Computed values

crystal & symmetry & system & theory & remark & result & experiment \\
\hline
AuScS2 & P3m1 & - & SOGGA & doubtful & orientationally averaged electronic relative permittivity εr,∞ 11.51; long-wavelength refractive index n∞ averaged over polarisation directions 3.392 & - \\
scheelite-type CaMoO4 & I41/a & - & MACE-MPA-0 (machine-learned potential) & - & cell volume per atom 13.8 Å3/atom & volume 12.98 Å³/atom (diffraction) \\
ordered Ga0.75Al0.25P0.5Sb0.5 & Cmm2 & uniaxial [001] strain of +3% & WC & doubtful: the gap is so narrow that the bands may be crossed or inverted & calculated smallest valence-to-conduction band gap at the same k-point 0.129 eV & - \\
SnZrHf & P4/nmm & - & AM05 & - & near-Fermi-level density of states (DOS, window half-width ≈ 0.2 eV) 0.748 states/eV per atom & - \\
ordered Cs1.5Rb0.5AgBi & Pm & - & PBEsol & - & lowest ω_opt(Γ) (< 0 if imaginary) 22.20 1/cm & - \\
hexagonal diamond Sn & - & biaxial ε∥ = -1%, (0001) plane & PBEsol & - & cell volume per atom 34.2 Å3/atom & unstrained Sn (I41/amd): volume 27.05 Å³/atom (diffraction) \\
AlSc3AsS3 & Immm & - & optB86b-vdW & - & near-Fermi-level density of states (DOS, window half-width ≈ 0.4 eV) 0.451 states/eV per atom & - \\
InAl2GaAsBi3 & Pm & - & PBEsol & - & cell volume per atom 30.8 Å3/atom & - \\